First-principles data

yttrium tantalate (YTaO₄) [P2/c, #13]
functional: GGA-PBEsol
theoretical Eg: 4.0 eV
measured: band gap = 5.1 eV (powder, absorption edge and luminescence excitation)

ordered Sn₀.₅Si₀.₅HfO₄ [Imm2, #44]
functional: r2SCAN meta-GGA
harmonic mean of the directional hole effective masses: 1.730 m0
alloy formation enthalpy from the Immm parent compounds SnSi₃O₈ and SnHf₃O₈: 75.45 meV per atom

ordered Ba₀.₅Sr₀.₅HfO₃ [Fm3̄m, #225]
functional: MACE-MPA-0 (machine-learned potential)
cell volume per atom: 15 Å³/atom

CoHf, (110) film, about 9 Å thick
functional: GGA-PBE
WF: 3.9 eV

PtPdGeSi(100) slab [Pmn2₁, #31], 7.2 Å slab
functional: DFT-LDA
mean density of states in a window of roughly ±0.2 eV centred on EF: 0.445 states/eV per atom

ordered GaSb₀.₂₅As₀.₇₅ [P4̄3m, #215]
functional: GGA-PBE
G_VRH: 35.48 GPa
Young's modulus (Voigt–Reuss–Hill average): 87.61 GPa
alloy formation enthalpy from the F4̄3m parent compounds GaSb and GaAs: 24.57 meV per atom

Ti2CN [Pmmn]
functional: DFT-LDA
mean density of states in a window of roughly ±0.2 eV centred on EF: 0.288 states/eV per atom

ordered Al₁.₅Ga₀.₅O₃ [R3, #146], Cd substitutional on Ga, substitution level 1/4
functional: RPBE
theoretical HOMO-LUMO gap: 0.000 eV

rock-salt germanium monotelluride
functional: GGA-PBEsol
theoretical Eg: 0.2 eV
measured: GeTe (amorphous): optical gap = 0.5 eV (300 K, photon energy where absorption coefficient is 100 cm-1, optical absorption)

BiNbS₂Se₂ [Pm, #6], isolated sheet, 3-layer
functional: HSE06 hybrid DFT
remark: doubtful
ionization energy: 5.6 eV

WMo₂SnTe₈ [Pm, #6], isolated sheet, layer count 1
functional: MACE-MPA-0 (machine-learned potential)
remark: doubtful: it includes the strain energy of another functional's geometry
heat of formation: -0.1 eV/atom

CdZn4S5 [R3m], (11-20) surface, 7.7 Å film
functional: DFT-LDA
remark: doubtful: it includes the strain energy of another functional's geometry
surface formation energy: 0.6 J/m^2

Mn3Pt [P63/mmc], (0001) surface, 5.9 Å film
functional: GGA-PBEsol
remark: doubtful
WF: 5.3 eV

TaSe2, neutral Se vacancy in a sheet, 36-atom cell, Se-rich
functional: GGA-PBE
E_form: 1.7 eV

CsRbSb2O6 [Fm-3m]
functional: GGA-PBEsol
remark: doubtful
mean density of states in a window of roughly ±0.4 eV centred on EF: 0.183 states/eV per atom

LiTi₃S₆ [P3̄m1, #164], P substitutional on S (site 2 of 3), substitution level 1/18
functional: MACE-MPA-0 (machine-learned potential)
remark: doubtful: it includes the strain energy of another functional's geometry
ΔE_sub: 1.9 eV

CaF2-type nickel disilicide
functional: GGA-PBEsol
lattice parameter a: 5.391 Å
theoretical density: 4.870 g/cm^3
mean NN distance: 2.334 Å
smallest interatomic separation: 2.334 Å
measured: a = 5.395 Å (fluorite), density = 4.83 g/cm³

ordered In₀.₅Al₀.₅P₀.₅As₀.₅ [R3m, #160], neutral native As interstitial, 28-atom supercell
functional: PW91
M_tot per cell: 0.991 μB
highest spin moment of any atom: 0.292 μB

TiCuAl₄(100) slab [P4/nmm, #129], 8.0 Å slab
functional: GGA-PBE
surface formation energy: 0.6 J/m^2

hexagonal caesium cadmium bromide(101̄0) slab, 13.2 Å slab
functional: DFT-LDA
remark: doubtful: it includes the strain energy of another functional's geometry
surface formation energy: 0.1 J/m^2

ordered Ga₀.₅Al₀.₅As₀.₅Sb₀.₅(112̄0) slab [P3m1, #156], 8.4 Å slab
functional: GGA-PBE
mean NN distance: 2.514 Å
height difference between the highest and lowest nuclei in the film: 7.199 Å
smallest interatomic separation: 2.443 Å

ZrTa₂Mo₃C₆ [P2/m, #10]
functional: GGA-PBEsol
cell volume per atom: 11 Å³/atom

In₃NPSb [P3m1, #156]
functional: PET-OMAD-S (machine-learned potential)
heat of formation: 0.1 eV/atom

ordered Hf₀.₂₅Zr₀.₂₅Ti₀.₅N [Pmm2, #25], neutral Zr vacancy, 32-atom supercell, referenced to the pure elements
functional: PET-OMat-S (machine-learned potential)
E_form: 3.4 eV

Ni2Cu3 [R-3m], (10-11) surface, 6.5 Å film
functional: GGA-PBE
mean density of states in a window of roughly ±0.2 eV centred on EF: 0.856 states/eV per atom
degree of spin polarisation around EF: -48.43 %
highest spin moment of any atom: 0.597 μB

LiYS₂ [R3̄m, #166], neutral S vacancy, 28-atom supercell, referenced to the pure elements
functional: GGA-PBEsol
E_form: 4.6 eV

bismuth selenochloride (BiSeCl) [Pnma, #62], (010) surface plane, 6.2 Å slab
functional: GGA-PBE
EA: 4.3 eV

Ge3Si3N8 [C2], B substituting for Si (site 2 of 2), 1 in 6
functional: DFT-LDA
ΔE_sub: 2.8 eV

ordered GaAs₀.₅Sb₀.₅ [P3m1, #156]
functional: GGA-PBEsol
mean density of states in a window of roughly ±0.4 eV centred on EF: 0.058 states/eV per atom

In4AlP3As2 [R3m]
functional: r2SCAN+rVV10
remark: doubtful: it includes the strain energy of another functional's geometry
heat of formation: -0.4 eV/atom

ZnAl3C3 [R3m], (11-20) surface, 6.8 Å film
functional: GGA-PBEsol
mean NN distance: 1.947 Å
height difference between the highest and lowest nuclei in the film: 5.592 Å
smallest interatomic separation: 1.906 Å

TiSSe [R3m, #160], isolated sheet, layer count 1
functional: r2SCAN+rVV10
EA: 5.7 eV